DFT results

Task: estimate the DFT-LDA result for CoZn13 (C2/m).
Answer: electronic density of states near the Fermi level (within about 0.4 eV) 0.241 states/eV per atom

Task: estimate the GGA-PBEsol result for YScN2 (P3m1) (biaxially strained by +2% in the (0001) plane, cell otherwise fixed).
Answer: avg. NN distance r_NN 2.352 Å, shortest Sc nearest-neighbour distance 2.320 Å and maximum first-shell Sc–neighbour separation r_max 2.327 Å

As measured, AlAs (zinc blende, F-43m) has a band gap of 2.2 eV (300 K).
Task: estimate the BLYP result for NiAs-type AlAs (P6_3/mmc).
Answer: calculated bandgap energy 0.0 eV

Task: estimate the PET-OMat-S (machine-learned potential) result for Cs2NaBiI6 (P4/mmm) (P4/mmm order with 33% unlike pairs).
Answer: energy per atom referenced to the Fm-3m atomic arrangement 44.00 meV per atom

Task: estimate the GGA-PBE result for ordered NbS1.5Se0.5 (P3m1) (remark: doubtful: it includes the strain energy of another functional's geometry).
Answer: formation energy -1.0 eV atom⁻¹

Q: What does GGA-PBE give for WVS4 (Cmmm) (remark: without LO-TO splitting)?
A: The highest optical phonon frequency at Γ is 439 1/cm.

Task: estimate the GGA-PBEsol result for cubic Laves phase LuAl2 (Fd-3m).
Answer: electronic density of states near the Fermi level (within about 0.2 eV) 0.619 states/eV per atom, VRH shear modulus G 67.13 GPa, Young's modulus (Voigt–Reuss–Hill average) 161.0 GPa, C11 192.1 GPa, C12 37.81 GPa and C44 61.19 GPa

Task: estimate the rev-vdW-DF2 result for ordered W0.75Mo0.25O3 (I4mm) (-0.8% [001] uniaxial strain) (remark: doubtful).
Answer: m_e* 0.24 m0

Task: estimate the SCAN result for ferroelectric orthorhombic HfO2 (uniaxial ε_[010] = +1.6%, ε_⊥ = 0).
Answer: hole effective mass m_h* harmonically averaged over directions 1.835 m0

Experimentally, HgO (Imm2) has a volume of 16.13 Å³/atom (diffraction).
Q: What does DFT-LDA give for HgO (F-43m)?
A: The mean atomic volume is 17 Å³/atom.

Task: estimate the r²SCAN result for Co3PdFe2 (P3m1).
Answer: net magnetic moment μ 1.9 μB per atom

Task: estimate the GGA-PBEsol result for Ru2Ni2CuAl5 (P2/m) (-1.2% uniaxial strain along [001]).
Answer: cell parameter a 6.383 Å, b-axis lattice constant 3.031 Å, c-axis length 6.466 Å, mass per unit volume 6.882 g/cm3, avg. NN distance r_NN 2.503 Å and shortest Al nearest-neighbour distance 2.468 Å

Task: estimate the PET-MAD-S 1.6 (machine-learned potential) result for ZrTi3Si4 (Pm).
Answer: mean atomic volume 16 Å³/atom

Task: estimate the PBE+D3(BJ) result for NbSnTe4 (P-3m1) (at the lattice parameters of VSnTe4).
Answer: electronic density of states near the Fermi level (within about 0.4 eV) 0.619 states/eV per atom

Task: estimate the GFN1-xTB (tight binding) result for Sn2SiGe3 (Imm2).
Answer: mean atomic volume 26 Å³/atom

Task: estimate the DFT-LDA result for CaSiO3 (Pnma) (remark: doubtful).
Answer: calculated E_g (direct) 4.478 eV

Task: estimate the DFT-LDA result for ZrTi2TaVN5 (Imm2) (-3% [001] uniaxial strain).
Answer: electronic density of states near the Fermi level (within about 0.2 eV) 0.587 states/eV per atom and highest spin magnetic moment among all atomic sites 0.000 μB

Q: What does revPBE give for MoRu3 (P-6m2)?
A: The electronic density of states near the Fermi level (within about 0.2 eV) is 0.982 states/eV per atom and the mean Fermi velocity ⟨v_F⟩ is 4.650 10⁵ m/s.

Task: estimate the r²SCAN result for Ta2Nb4AsP5 (Cm) (-1% uniaxial strain along [010]).
Answer: maximum first-shell Ta–neighbour separation r_max 2.605 Å and average lateral strain 0.331 %

Task: estimate the GFN1-xTB (tight binding) result for ZrSi5N8 (R-3m).
Answer: bulk modulus 227 GPa

Task: estimate the PBE+U result for Ag2CrI6O18 (R-3).
Answer: cell parameter a 10.96 Å and c-axis length 12.00 Å

Task: estimate the HSE06@PBE result for Ba4GaTaO8 (C2/m).
Answer: calculated bandgap energy 4.9 eV

Q: What does r²SCAN+D3(BJ) give for 2H delafossite CuGaO2 (+2% biaxial strain parallel to (0001))?
A: The energy relative to the unstrained structure is 8.082 meV per atom and the average in-plane normal stress (+ tensile, − compressive) is 5.801 GPa.

Q: What does GGA-PBEsol give for ordered AlP0.5As0.5 (P-4m2)?
A: The calculated E_g (direct) is 1.383 eV.